Simulation summary

r2SCAN+SOC predicts that ZrWGe4 in P2 (+0.5% biaxial strain in the (001) plane) has a N(E) within ~0.4 eV of E_F of 0.332 states/eV per atom. PBE predicts that Cd2SeTe in #166 has an atomic volume of 26.5 Å^3/atom. PBEsol predicts that ScGaO3 in #155 (on the lattice of ScAlO3) has a CBM effective mass of 0.50 m_0. SevenNet-0 (machine-learned potential) predicts that ScGaAl2O6 in #146 (remark: without LO-TO splitting) has a top zone-centre optical mode of 682 cm⁻¹. PBEsol predicts that HfSn3O8 in #3 (on the lattice of HfTi3O8) has a mean nearest-neighbor separation of 1.966 angstrom and a mean bond length between the Sn site and its 6 nearest neighbours of 2.016 angstrom. rev-vdW-DF2 predicts that PtPdSi2 in #26 (+1% uniaxial strain along [001]) has an atomic volume of 15.3 Å^3/atom. LDA predicts that Pt2Zn3 in #194 (on the lattice of Pt2Sn3) (remark: doubtful) has a N(E) within ~0.2 eV of E_F of 0.392 states/eV per atom. PBEsol predicts that α-PbO2-type TiO2 (-1.5% biaxial strain in the (001) plane, other dimensions held) has a calculated E_g^dir of 2.683 eV. Experimentally, unstrained TiO2 (anatase, I41/amd) has a smallest direct gap of 3.5 eV. r2SCAN+D3(BJ) gives a nanosheet of In6Se5S (+1% uniaxial strain along a shortest lattice vector) a CBM effective mass of 0.21 m_0. r2SCAN+D3(BJ) predicts that CuGaO2 in #65 (started as Cmmm (form 1)) has a largest atomic spin magnetic moment of 0.071 μ_B. PW91 gives β-Si3N4 (at 1.5 GPa) (remark: doubtful: it includes the strain energy of another functional's geometry) a ΔH relative to P31c of -1.230 meV atom⁻¹. PBE gives Zr3TiO8 in #121 (+1.5% biaxial strain in the (001) plane, other dimensions held) a mean nearest-neighbor separation of 2.004 angstrom, a min. Ti–1NN distance of 1.869 angstrom and a longest Ti–neighbour distance in the first coordination sphere of 1.869 angstrom. MACE-MPA-0 (machine-learned potential) gives LaBi3O8 in #8 (+4.5% biaxial strain in the (100) plane, other dimensions held) an E_strain of 32.55 meV atom⁻¹ and a half-trace of the in-plane stress tensor (compression negative) of 6.120 GPa. PBE gives a sheet of TaS2 (+1% biaxial strain in its plane) a lowest Γ-point phonon frequency excluding acoustic modes (imaginary reported as negative) of 212.9 cm⁻¹. r²SCAN predicts that ZnSnO3 in R32 has a CBM effective mass of 0.22 m_0. PBE gives zinc-blende ZnS (remark: without LO-TO splitting) a top zone-centre optical mode of 267 cm⁻¹. In experiments on it, the highest zone-centre phonon is 278 cm⁻¹ (at 16 K, by Raman scattering). PBE gives a nanosheet of In4TeSeS2 (+2% uniaxial strain in its plane, at right angles to a shortest lattice vector) (remark: doubtful) an electron affinity of 4.66 eV. HSE06@PBE gives a sheet of CdSn3O4 (-1% uniaxial strain in its plane, at right angles to a shortest lattice vector) (remark: doubtful) an ionisation energy of 5.09 eV. GLLB-SC predicts that InAlSb2 in #8 (+1.5% biaxial strain in the (010) plane) has a calculated bandgap energy of 0.83 eV. SevenNet-l3i5 (machine-learned potential) predicts that Mg6ZnO7 in #12 (-0.5% biaxial strain in the (100) plane) has an atomic volume of 9.6 Å^3/atom. PBE gives SrAl2HfO6 in #123 a K_0 of 192 GPa. PBEsol predicts that Ba2ScTaO6 in #25 has a lowest Γ-point phonon frequency excluding acoustic modes (imaginary reported as negative) of -38.29 cm⁻¹. PBEsol gives K2HF in #123 (+1% biaxial strain in the (110) plane) a reciprocal of the direction-averaged inverse hole effective mass of 1.199 m_0, an E_strain of 0.655 meV atom⁻¹ and a half-trace of the in-plane stress tensor (compression negative) of 0.504 GPa. LDA predicts that Cs4SnS4 in #215 (remark: doubtful) has a reciprocal of the direction-averaged inverse hole effective mass of 1.714 m_0.